Simulation summary

NiAs-type SnCu by r2SCAN meta-GGA -> V/N 18.6 A^3/atom [expt.: volume = 19.33 Å³/atom (diffraction)]
trigonal CaSi2Ge2 (space group #164) by DFT (PBEsol) -> heat of formation -0.15 eV/atom
CaNiF3 (space group Pm-3m) by AM05 -> net magnetization 0.24 μB/atom
CrB-type NbB (space group Cmcm) by r2SCAN meta-GGA -> DOS near E_F (about ±0.2 eV) 0.230 states/eV per atom, mean Fermi speed 5.875 10⁵ m/s, unscreened plasma energy averaged over polarisation directions 4.928 eV, mean ρ_0 × λ over crystal directions 14.12 10⁻¹⁶ Ω m²
cubic Rb2PbCl6 (rubidium hexachloroplumbate(IV)) (space group #225) by DFT (PBEsol) (remark: without LO-TO splitting) -> ω_max(Γ) 274 cm-1
α-lithium aluminium oxide (space group #166), under 4.5 GPa by DFT (PBEsol) -> cell parameter a 2.784 Å, unit cell dimension c 13.99 Å, density 3.496 g cm⁻³, mean nearest-neighbour (NN) spacing 1.947 Å, shortest O nearest-neighbour distance 1.905 Å, distance from oxygen to the furthest atom in its first coordination sphere 2.073 Å [expt.: LiAlO2 (R-3m) at ambient pressure: a = 2.799, c = 14.18 Å; LiAlO2 (α, R-3m) at ambient pressure: density = 3.41 g/cm³]
AlB2-type yttrium diboride (space group #191), under 4 GPa by PET-OMAD-S (machine-learned potential) -> bulk elastic modulus 169 GPa
rutile-type ruthenia by r2SCAN meta-GGA -> V/N 10.4 A^3/atom [expt.: volume = 10.45 Å³/atom (diffraction)]
trigonal HfTi2C3 (space group #164) by DFT (PBEsol) -> ρ_0λ within the basal plane 25.66 10⁻¹⁶ Ω m², ρλ along the c-axis 21.70 10⁻¹⁶ Ω m², polycrystalline Poisson's ratio ν (Hill average) 0.211, v_L (polycrystal) 7.912 km s⁻¹, transverse sound velocity v_t of the polycrystalline aggregate 4.787 km s⁻¹, θ_D^el 715.2 K
2H-YCuO2 (space group P63/mmc) by DFT (PBEsol) -> density 5.082 g cm⁻³, mean nearest-neighbour (NN) spacing 1.921 Å, cell parameter a 3.512 Å, unit cell dimension c 11.29 Å, mean distance between the copper site and the 2 closest atoms 1.806 Å [expt.: a = 3.522, c = 11.42 Å (powder)]
hexagonal HfAl2 (space group #191) by DFT (PBEsol) -> V/N 17.3 A^3/atom
tetragonal MgPb2S2Se (space group #139) by DFT (PBEsol) -> lowest ω_opt(Γ) (< 0 if imaginary) 36.60 cm-1